Formula & Symmetry & System & Theory & Calculated band gap [eV] & observed \\
\hline
post-perovskite magnesium metagermanate & Cmcm, orthorhombic & under biaxial strain of +0.5% in the (001) plane & MN15 & 7.01 & unstrained MgGeO3 (Pbca): optical gap = 5.68 eV (polycrystal, 295 K, diffuse reflectance) \\
LaRuCoSi₂ (lanthanum ruthenium cobalt silicide) & I-4m2, tetragonal & - & HSE06 & 0.00 & - \\
Mg₃Al₂S₆ (magnesium aluminum sulfide) & R3, rhombohedral & in the Mg₃Al₂Se₆ lattice & r2SCAN0 & 4.59 & - \\
Cd₄HgZnTe₆ (cadmium mercury zinc telluride) & P3m1, trigonal & +3% axial strain along [0001] at fixed cross-section & r²SCAN & 0.54 & - \\